Compound	Space group	System	experiment	Method	Result
tetragonal Ba2HfZrO6 (barium hafnium zirconium oxide)	P4/mmm, no. 123	-	-	DFT (PBEsol)	low-frequency dielectric constant 53.7
trigonal AuSbAsBr	P3m1, no. 156	at a pressure of 2 GPa	-	DFT (LDA)	electronic density of states near the Fermi level (within about 0.4 eV) 0.475 states/eV per atom
1T-NbSe2	-	(0001) biaxial strain, ε∥ = -1.5%, ε⊥ = 0	-	r2SCAN+rVV10	lowest zone-center optical phonon frequency (negative if imaginary) 153.7 cm^-1
trigonal intermetallic Pt2Ga3	P-3m1, no. 164	-	-	MACE-MPA-0 (machine-learned potential)	formation energy -0.62 eV/atom
Ru7B3	P63mc	+1% biaxial strain in the (10-10) plane	-	PET-MAD-S 1.6 (machine-learned potential)	energy relative to the unstrained structure 2.764 meV per atom; average in-plane stress (σxx + σyy)/2 (tensile > 0) 3.900 GPa
TiSi7C8	P3m1	-1.5% biaxial strain in the (0001) plane	-	GFN1-xTB (tight binding)	V/N 11.0 Å^3/atom
VS2 (vanadium sulfide)	-	isolated sheet, in-plane εxx = εyy = +0.8%	-	DFT (PBEsol)	calculated VBM–CBM gap 0.00 eV
4H-SiC	P63mc, no. 186	uniaxial [11-20] strain of +1%	-	MACE-MPA-0 (machine-learned potential)	lowest zone-center optical phonon frequency (negative if imaginary) 186.0 cm^-1
rhombohedral Ta2NbN3 (tantalum niobium nitride)	R32, no. 155	+0.8% (10-10) biaxial strain	-	SevenNet-l3i5 (machine-learned potential)	lowest zone-center optical phonon frequency (negative if imaginary) 146.7 cm^-1
orthorhombic Si2N2O	Cmc21, no. 36	-	volume 11.81 Å³/atom (diffraction)	MACE-MPA-0 (machine-learned potential)	V/N 12.2 Å^3/atom
orthorhombic Ag8Cs2Te3Se3	Pmm2, no. 25	-	-	DFT (PBEsol)	lattice parameter a 4.384 Å; unit cell dimension b 10.76 Å; lattice constant c 8.854 Å; ρ 6.955 g cm⁻³; average nearest-neighbor distance ⟨dNN⟩ 2.806 Å
hexagonal Cu3Ca3SbPAs	P-6, no. 174	-	-	DFT (LDA)	calculated VBM–CBM gap 0.00 eV
tetragonal intermetallic MoAl2	I4/mmm, no. 139	-	-	DFT (PBEsol)	lowest zone-center optical phonon frequency (negative if imaginary) 246.8 cm^-1
tetragonal InTe (indium telluride)	I4/mcm, no. 140	+2% (001) biaxial strain	-	DFT (LDA)	energy relative to the unstrained structure 3.487 meV per atom; average in-plane stress (σxx + σyy)/2 (tensile > 0) 0.925 GPa
2H-MoTe2	-	at a pressure of 0.5 GPa	MoTe2 (P63/mmc) at ambient pressure: volume 24.96 Å³/atom (diffraction)	DFT (LDA)	V/N 23.9 Å^3/atom
hexagonal Ru3AgS3 (ruthenium silver sulfide)	P63/m, no. 176	-	-	DFT (LDA)	V/N 15.3 Å^3/atom